Simulation summary

## cubic strontium titanate
vdW-DF-cx results
remark: without LO-TO splitting
highest Γ-point phonon frequency: 545 cm^-1
lab value: highest zone-centre phonon 544 cm⁻¹ (cubic perovskite, single crystal, 300 K, infrared ellipsometry)

## Heusler AlFe₂V, uniaxial strain ε = -3% along [001]
PET-OMat-S (machine-learned potential) results
remark: without LO-TO splitting
highest Γ-point phonon frequency: 401 cm^-1

## LuYGa2O6 (Imm2)
GGA-PBEsol results
remark: without LO-TO splitting
highest Γ-point phonon frequency: 700 cm^-1

## CoVO4 (Cmmm)
SevenNet-0 (machine-learned potential) results
remark: without LO-TO splitting
highest Γ-point phonon frequency: 684 cm^-1

## Ta₂LuYO₈ (P2, #3)
MACE-MPA-0 (machine-learned potential) results
remark: without LO-TO splitting
highest Γ-point phonon frequency: 783 cm^-1

## CoPtNi (P3m1)
EAM (force field) results
remark: without LO-TO splitting
highest Γ-point phonon frequency: 278 cm^-1

## Au₃AgO₂ (R3̄m, #166)
AM05 results
remark: without LO-TO splitting
highest Γ-point phonon frequency: 570 cm^-1

## alpha-MoB2 (P6/mmm), -1% biaxial strain in the (0001) plane
GGA-PBEsol results
remark: without LO-TO splitting
highest Γ-point phonon frequency: 909 cm^-1

## rock salt scandium nitride
r²SCAN results
remark: without LO-TO splitting
highest Γ-point phonon frequency: 307 cm^-1
lab value: ScN (Fm-3m): highest zone-centre phonon 340.7 cm⁻¹ (film, spectroscopic ellipsometry)

## indium suboxide (Pn3̄m, #224)
PET-OMAD-S (machine-learned potential) results
remark: without LO-TO splitting
highest Γ-point phonon frequency: 326 cm^-1

## ScYN2 (P4/mmm)
DFT-LDA results
remark: without LO-TO splitting
highest Γ-point phonon frequency: 538 cm^-1

## Mo₂Ti₂C₃ (R3m, #160)
PET-OMat-S (machine-learned potential) results
remark: without LO-TO splitting
highest Γ-point phonon frequency: 669 cm^-1

## PtRuBe₂ (P4/mmm, #123)
PET-OMAD-S (machine-learned potential) results
remark: without LO-TO splitting
highest Γ-point phonon frequency: 498 cm^-1

## GaAl2P3 (P3m1)
GGA-PBE results
remark: without LO-TO splitting
highest Γ-point phonon frequency: 433 cm^-1

## NbTi₂N₃ (I4/mmm, #139)
PET-OMAD-S (machine-learned potential) results
remark: without LO-TO splitting
highest Γ-point phonon frequency: 594 cm^-1

## Cu₃Co (R3̄m, #166)
EAM (force field) results
remark: without LO-TO splitting
highest Γ-point phonon frequency: 290 cm^-1